DFT results

According to PET-OMAD-S (machine-learned potential), Ni₂YB₂C in I4/mmm has an elastic stiffness c44 of 67.24 GPa, a Poisson's ratio (Hill) of 0.300, a longitudinal wave speed c_L in a polycrystal of 7.000 km s⁻¹, a v_t (polycrystal) of 3.743 km s⁻¹ and a Θ_D (elastic) of 567.4 K. In experiments on it, the C44 is 64.4 GPa (single crystal, 300 K, resonant ultrasound spectroscopy) and the Debye temperature is 533 K (single crystal, calorimetric, relaxation calorimetry).
According to DFT (PBEsol), ScGaN2 in P3m1 has a Θ_D (elastic) of 506.4 K.
At the DFT (PBEsol) level, ZrCO₄ in I4₁/amd shows a static ε_r of 13.9.
At the GW (G0W0 from PBEsol) level, rock-salt NaF (-2% uniaxial strain along [110]) shows a calculated min. direct gap of 10.66 eV. Experiment gives unstrained NaF (Fm-3m) a band gap of 11.5 eV (approximate).
According to DFT (PBEsol), Al₂ZnSe₄ in I-4 has an elastic stiffness c33 of 65.09 GPa, an elastic stiffness c44 of 36.30 GPa, a Poisson's ratio (Hill) of 0.249, a longitudinal wave speed c_L in a polycrystal of 4.191 km s⁻¹, a v_t (polycrystal) of 2.421 km s⁻¹ and a Θ_D (elastic) of 279.1 K.
At the HSE06@PBE level, beta-cristobalite SiO₂ in I-42d (at 4 GPa) shows a calculated energy band gap of 8.19 eV. As measured, SiO2 (quartz, P3121) at ambient pressure has a band gap of 9.0 eV (approximate).
According to DFT (PBE), GaN (+1.5% biaxial strain in the (0001) plane) has an average volume per atom of 12.4 Å³/atom. In experiments on unstrained GaN (P63mc), the volume is 11.52 Å³/atom (diffraction).
At the DFT (PBEsol) level, InScN₂ in R-3m (+2.4% biaxial strain in the (10-10) plane) shows a calculated energy band gap of 1.62 eV.
According to HSE06@PBE, GaInN₂ in R3m (+1.5% uniaxial strain along [0001]) has a calculated min. direct gap of 1.118 eV. In the lab, In0.5Ga0.5N (alloy, wurtzite, P63mc) shows a band gap of 1.75 eV (film, 295 K, optical absorption).
According to r2SCAN meta-GGA, Zr₂Li₅ in R-3m has an average volume per atom of 20.1 Å³/atom.
At the DFT (PBEsol) level, TaAs2 in C2/m shows an average Ta-site bond length (11 nearest neighbors) of 2.839 Å.
According to DFT-LDA, rock-salt CsF in Fm-3m (at 4 GPa) has a harmonic mean of the directional hole effective masses of 1.463 m_e.
At the PBE+D3(BJ) level, β-H₂CdO₂ (+2% biaxial strain in the (0001) plane, other dimensions held) shows a strain energy E_s of 3.632 meV/atom and an average in-plane stress (σ_xx + σ_yy)/2 (tensile > 0) of 3.060 GPa.
At the DFT-LDA level, GaAl₂N₃ in I4/mmm (on the lattice of Sc2GaN3) (remark: doubtful) shows an effective mass of electrons of 0.36 m_e.
At the DFT (PBEsol) level, TaNb in P4/nmm (on the lattice of TaMo) shows a basal-plane ρ_e-ph at 300 K of 13.62 μΩ cm, a c-axis electron-phonon resistivity at 300 K of 12.86 μΩ cm, an electron-phonon mass enhancement parameter λ of 0.982 and an electronic MFP λ_e (T = 300 K) of 3.557 nm. As measured, unstrained Nb0.5Ta0.5 (alloy, Im-3m) has a resistivity of 16.66 μΩ cm (300 K, drawn wire). As measured, unstrained TaNb (alloy, Im-3m) has an electron–phonon coupling constant of 0.708 (by McMillan's formula).
At the DFT (PBE) level, YSi₂ in P6/mmm shows an average volume per atom of 19.2 Å³/atom. As measured, YSi2 (P6/mmm) has a volume of 17.53 Å³/atom (diffraction).